Calculated properties

Ge1 Pb3 Se4 [R-3m] by PBEsol => formation energy -0.45 eV/atom
I1 Pb2 Sb1 [R-3m] by PET-OMAD-S (machine-learned potential) => formation energy -0.29 eV/atom
half-Heusler NaCdAs by r2SCAN+D3(BJ) => formation energy -0.47 eV/atom
CaAu5 [P6/mmm] by HSE06 (remark: doubtful: it includes the strain energy of another functional's geometry) => formation energy -0.40 eV/atom
Sr-Al-Sn compound SrAlSn3 [I4mm] by rVV10 (remark: doubtful: it includes the strain energy of another functional's geometry) => formation energy -0.22 eV/atom
Mg1 Pb2 S3 Se1 Sn1 [Pm] by MACE-MPA-0 (machine-learned potential) => formation energy -0.67 eV/atom
BaSrAuSb [F-43m] by PBEsol+D3(BJ) => formation energy -0.98 eV/atom
Hg3 S2 Se1 [P-4m2] by PBEsol => formation energy -0.20 eV/atom
Zr-In-Sn compound Zr2InSn [P4/mmm] by LDA => formation energy -0.44 eV/atom
nickel boride NiB [I4_1/amd] by PBEsol => formation energy -0.29 eV/atom; vs lab value: NiB (Cmcm): formation enthalpy -46 kJ/mol (quoted from thermochemical reference data)
MoNb4CN4 [P3m1] by r²SCAN => formation energy -0.97 eV/atom
yttrium iron phosphide YFe2P2 [I4/mmm] by r2SCAN+rVV10 => formation energy -0.93 eV/atom